PET-OMat-S (machine-learned potential) gives CoPdNi4 in Pm a volume per atom of 11.6 Å³/atom.
r2SCAN+SOC gives orthorhombic Au3Zr in Pmmn, orthorhombic a volume per atom of 18.1 Å³/atom.
r²SCAN gives tetragonal Cu2Ag2Rh3 in I4mm, tetragonal a volume per atom of 14.2 Å³/atom.
HSE gives Pt2Si in I4/mmm (+1% uniaxial strain along [110]) a volume per atom of 15.4 Å³/atom. Experimentally, unstrained Pt2Si (I4/mmm) has a volume of 15.49 Å³/atom (diffraction).
LDA gives FeAlSn in I4mm (+2.25% biaxial strain in the (001) plane) a volume per atom of 15.0 Å³/atom.
GGA-PBEsol gives orthorhombic Sn2IrCa in Cmcm, orthorhombic a volume per atom of 21.8 Å³/atom.
PET-OMAD-S (machine-learned potential) predicts that Nb3Ru in Cmcm (+2% biaxial strain in the (001) plane) has a volume per atom of 16.7 Å³/atom.
MACE-MPA-0 (machine-learned potential) gives rhombohedral ordered ZnS0.5Se0.5 in R3m, rhombohedral a volume per atom of 22.0 Å³/atom.
PET-MAD-S 1.6 (machine-learned potential) gives monoclinic Zn3Hg2MgCaS7 in Cm, monoclinic (pressure: 1.5 GPa) a volume per atom of 22.6 Å³/atom.
PET-OMat-S (machine-learned potential) gives Zn3InAlTe6 in R3 a volume per atom of 32.2 Å³/atom.
GGA-PBEsol predicts that rhombohedral AlTlF6 in R-3, rhombohedral has a volume per atom of 12.9 Å³/atom.
optB88-vdW gives tetragonal Al4P3Bi in I-42m, tetragonal a volume per atom of 23.8 Å³/atom.
PET-OMat-S (machine-learned potential) predicts that Au5Zn in P-62m (-1% uniaxial strain along [0001]) has a volume per atom of 17.5 Å³/atom.
GGA-PBEsol gives Sc2S2Te in P-3m1 a volume per atom of 22.1 Å³/atom.
GGA-PBEsol gives trigonal TaSiGe in P3112, trigonal ([0001] axis strained uniaxially by -2.4%) a volume per atom of 14.8 Å³/atom.
GGA-PBEsol gives rhombohedral Zr3HfY4O14 in R-3m, rhombohedral (-1.5% isotropic strain within the (0001) plane) a volume per atom of 12.6 Å³/atom.
OFR2 predicts that monoclinic RhIrSi2 in P21/m, monoclinic (+1% isotropic strain within the (010) plane) has a volume per atom of 13.9 Å³/atom.
PET-MAD-S 1.6+D3(BJ) (machine-learned potential) predicts that triclinic C14H14Cl2HgN2O in P-1, triclinic has a volume per atom of 11.0 Å³/atom. In experiments on it, the volume is 11.55 Å³/atom (293 K, diffraction).
PET-OMat-S (machine-learned potential) gives cubic Cu7W in Fm-3m, cubic a volume per atom of 12.6 Å³/atom.
LDA predicts that Mg2PbZnS4 in Pm has a volume per atom of 22.4 Å³/atom.
rVV10 predicts that TaF3Br in C2/m has a volume per atom of 19.5 Å³/atom.
rVV10 gives monoclinic C10H5F5Fe in P21/m, monoclinic a volume per atom of 10.3 Å³/atom. In experiments on it, the volume is 10.81 Å³/atom (100 K, diffraction).
PET-OMAD-S (machine-learned potential) predicts that monoclinic Pb4Si7C in Pm, monoclinic has a volume per atom of 22.6 Å³/atom.
r²SCAN predicts that cubic SnCoMnTi in F-43m, cubic has a volume per atom of 13.7 Å³/atom.
HISS gives Pd3S in Cmcm (+1.5% uniaxial strain along [100]) a volume per atom of 15.6 Å³/atom.
r²SCAN gives FeNi2S4 in C2/m (remark: doubtful: it relaxed to a cell whose proportions differ from the given one's by over 8%) a volume per atom of 15.4 Å³/atom. Experiment gives FeNi2S4 (Fd-3m) a volume of 15.14 Å³/atom (diffraction).
PET-OMat-S (machine-learned potential) gives orthorhombic SnAg3 a volume per atom of 19.5 Å³/atom. In the lab, SnAg3 (Pmmn) shows a volume of 18.49 Å³/atom (diffraction).
r2SCAN+rVV10 predicts that cubic GaVF3 in Pm-3m, cubic (-1% isotropic strain within the (001) plane) has a volume per atom of 13.5 Å³/atom.
r²SCAN gives L12 SnPt3 in Pm-3m, cubic ([111] axis strained uniaxially by +2%) a volume per atom of 16.4 Å³/atom. Experimentally, unstrained SnPt3 (Pm-3m) has a volume of 16.00 Å³/atom (diffraction).
r2SCAN+D3(BJ) predicts that Bi2SSeTe in Pm has a volume per atom of 30.1 Å³/atom.
CHGNet 0.3.0 (machine-learned potential) gives trigonal In3Pd2 in P-3m1, trigonal a volume per atom of 20.8 Å³/atom.
r²SCAN gives orthorhombic Y8P4TeSe3 in Imm2, orthorhombic (pressure: 0.5 GPa) a volume per atom of 24.1 Å³/atom.